Relaxed structures from a DFT study of AlSb (F-43m) with C on 1.56% of the Al sites (2.7×10²⁰ cm⁻³); periodic array of neutral dopants, at the undoped r2SCAN+rVV10 lattice

They can include metastable forms, forms that only their symmetry keeps from distorting, and reference structures, such as a clean host or a free molecule. Many lattices were held, and may come from another functional.

A doped cell (63 Al, 1 C and 64 Sb atoms), relaxed in r2SCAN on the undoped crystal's lattice:
128
Lattice="0 12.3163 12.3163 12.3163 0 12.3163 12.3163 12.3163 0" pbc="T T T"
C 0 0 0
Al 6.158 6.158 0.01
Sb 1.359 1.359 1.359
Sb 10.957 10.957 1.359
Sb 4.585 4.585 1.529
Sb 7.732 7.732 1.529
Al 6.149 3.078 3.078
Al 3.078 6.149 3.078
Al 9.238 6.168 3.078
Al 6.168 9.238 3.078
Sb 4.585 1.529 4.585
Sb 1.529 4.585 4.585
Sb 7.698 4.619 4.619
Sb 4.619 7.698 4.619
Sb 10.787 7.732 4.585
Sb 7.732 10.787 4.585
Sb 13.856 10.777 4.619
Sb 10.777 13.856 4.619
Al 3.078 3.078 6.149
Al 9.238 9.238 6.149
Al 6.158 0.01 6.158
Al 9.238 3.078 6.168
Al 0.01 6.158 6.158
Al 6.158 6.158 6.158
Al 12.306 6.158 6.158
Al 3.078 9.238 6.168
Al 15.396 9.237 6.159
Al 6.158 12.306 6.158
Al 12.316 12.316 6.158
Al 9.237 15.396 6.159
Sb 7.732 1.529 7.732
Sb 4.619 4.619 7.698
Sb 10.787 4.585 7.732
Sb 1.529 7.732 7.732
Sb 7.698 7.698 7.698
Sb 13.853 7.696 7.696
Sb 4.585 10.787 7.732
Sb 10.775 10.775 7.696
Sb 16.937 10.78 7.696
Sb 7.696 13.853 7.696
Sb 13.857 13.857 7.696
Sb 10.78 16.937 7.696
Al 6.168 3.078 9.238
Al 9.238 6.149 9.238
Al 3.078 6.168 9.238
Al 15.396 6.159 9.237
Al 6.149 9.238 9.238
Al 12.315 9.237 9.237
Al 18.474 9.237 9.237
Al 9.237 12.315 9.237
Al 15.396 12.318 9.237
Al 6.159 15.396 9.237
Al 12.318 15.396 9.237
Al 9.237 18.474 9.237
Sb 7.732 4.585 10.787
Sb 13.856 4.619 10.777
Sb 4.585 7.732 10.787
Sb 10.775 7.696 10.775
Sb 16.937 7.696 10.78
Sb 7.696 10.775 10.775
Sb 13.856 10.777 10.777
Sb 20.013 10.777 10.777
Sb 4.619 13.856 10.777
Sb 10.777 13.856 10.777
Sb 16.937 13.857 10.775
Sb 7.696 16.937 10.78
Sb 13.857 16.937 10.775
Sb 10.777 20.013 10.777
Sb 10.957 1.359 10.957
Sb 1.359 10.957 10.957
Al 6.158 6.158 12.306
Al 12.316 6.158 12.316
Al 9.237 9.237 12.315
Al 15.396 9.237 12.318
Al 6.158 12.316 12.316
Al 12.316 12.316 12.316
Al 18.475 12.316 12.316
Al 21.618 15.331 12.326
Al 9.237 15.396 12.318
Al 15.396 15.396 12.315
Al 12.316 18.475 12.316
Al 15.331 21.618 12.326
Sb 10.777 4.619 13.856
Sb 7.696 7.696 13.853
Sb 13.857 7.696 13.857
Sb 4.619 10.777 13.856
Sb 10.777 10.777 13.856
Sb 16.937 10.775 13.857
Sb 7.696 13.857 13.857
Sb 13.856 13.856 13.856
Sb 20.013 13.856 13.856
Sb 10.775 16.937 13.857
Sb 16.937 16.937 13.853
Sb 13.856 20.013 13.856
Al 21.618 12.326 15.331
Al 24.622 15.331 15.331
Al 12.326 21.618 15.331
Al 15.331 24.622 15.331
Al 9.237 6.159 15.396
Al 6.159 9.237 15.396
Al 12.318 9.237 15.396
Al 9.237 12.318 15.396
Al 15.396 12.315 15.396
Al 12.315 15.396 15.396
Al 18.474 15.396 15.396
Al 15.396 18.474 15.396
Sb 10.78 7.696 16.937
Sb 7.696 10.78 16.937
Sb 13.857 10.775 16.937
Sb 10.775 13.857 16.937
Sb 16.937 13.853 16.937
Sb 13.853 16.937 16.937
Sb 20.014 16.935 16.935
Sb 16.935 20.014 16.935
Al 9.237 9.237 18.474
Al 12.316 12.316 18.475
Al 15.396 15.396 18.474
Al 18.474 18.474 18.474
Sb 10.777 10.777 20.013
Sb 13.856 13.856 20.013
Sb 16.935 16.935 20.014
Sb 20.014 20.014 20.014
Al 15.331 12.326 21.618
Al 12.326 15.331 21.618
Al 24.622 21.618 21.618
Al 21.618 24.622 21.618
Al 15.331 15.331 24.622
Al 21.618 21.618 24.622
